Simulation summary

monoclinic In₃AsSb₂ (space group C2/m, monoclinic) by PET-MAD-S 1.6 (machine-learned potential) → V/N 27 Å³/atom
trigonal BeCdHgS₃ (space group P3m1, trigonal) by r2SCAN → V/N 22 Å³/atom
monoclinic Mg₄Ag₂Au₄InHg (space group P2/m, monoclinic) by GAM → V/N 20 Å³/atom
tetragonal NiCu₂Al (space group I4̄m2, tetragonal) by EAM (force field) → V/N 13 Å³/atom
trigonal K₂AgVCl₆ (space group P3̄m1, trigonal) by PBEsol → V/N 26 Å³/atom
Rb2Pd3S4 (space group Fddd) by PBEsol → V/N 24 Å³/atom
tetragonal Hf₂MoSi₂ (space group P4/mbm, tetragonal) by OFR2 → V/N 16 Å³/atom
triclinic SrTl₂AsP (space group P1, triclinic) by PET-OMAD-S (machine-learned potential) → V/N 28 Å³/atom
orthorhombic V₅InBC (space group Imm2, orthorhombic) by r2SCAN → V/N 12 Å³/atom
tetragonal Co₃Al₂Si (space group P4/mmm, tetragonal) by r2SCAN → V/N 11 Å³/atom
cubic WSTe (space group F4̄3m, cubic) by r2SCAN → V/N 23 Å³/atom
orthorhombic In₃Se₂ (space group Fdd2, orthorhombic) by PBEsol → V/N 25 Å³/atom
monoclinic Sb₂SSeTe (space group Pm, monoclinic) by rev-vdW-DF2 → V/N 28 Å³/atom
Ti4CoNi3Si4 (space group Pm) by PBEsol → V/N 13 Å³/atom
monoclinic AlInSe₅ (space group Cc, monoclinic) by PET-MAD-S 1.6+D3(BJ) (machine-learned potential) → V/N 26 Å³/atom
InGa3Al2AsSb5 (space group P1) by HSE06 → V/N 29 Å³/atom
monoclinic Ga₃PAs₂ (space group C2/m, monoclinic) by r2SCAN → V/N 18 Å³/atom
cubic SrPb₃O₄ (space group Pm3̄m, cubic) by SCAN → V/N 18 Å³/atom
rhombohedral PbZnTe₂ (space group R3m, rhombohedral) by MACE-MPA-0+D3(BJ) (machine-learned potential) → V/N 33 Å³/atom
triclinic Sn₂HgBi₂ (space group P1̄, triclinic) by LDA → V/N 28 Å³/atom
hexagonal CoNi (space group P6̄m2, hexagonal) by PBEsol → V/N 10 Å³/atom
NbSn3S8 (space group P2/m) by r2SCAN+D3(BJ) → V/N 23 Å³/atom
MgTi2Ni3 (space group P4/mmm) by r2SCAN → V/N 14 Å³/atom
orthorhombic Cu₂SiS₃ (space group Imm2, orthorhombic) by r2SCAN → V/N 17 Å³/atom
orthorhombic Cd₄ZnS₄Te (space group Imm2, orthorhombic) by PBEsol → V/N 25 Å³/atom
Sr4SnSiO8 (space group F222) by mBEEF → V/N 17 Å³/atom
Ni5PdC2 (space group C2) by HSE06 → V/N 10 Å³/atom
BaMg6Ag3Au (space group P-6m2) by PBEsol → V/N 22 Å³/atom
Pt4CoNi3Ga4 (space group P-1) by r2SCAN → V/N 13 Å³/atom
orthorhombic strontium metasilicate (SrSiO₃) (space group Pna2₁, orthorhombic) by HSE06 → V/N 17 Å³/atom; vs lab value: SrSiO3 (C2/c): volume = 14.92 Å³/atom (293 K, diffraction)
monoclinic Sc₄Ni₃Sn (space group C2/m, monoclinic) by PBEsol → V/N 17 Å³/atom
trigonal La₆Ag₂Zn (space group P3̄m1, trigonal) by r2SCAN → V/N 31 Å³/atom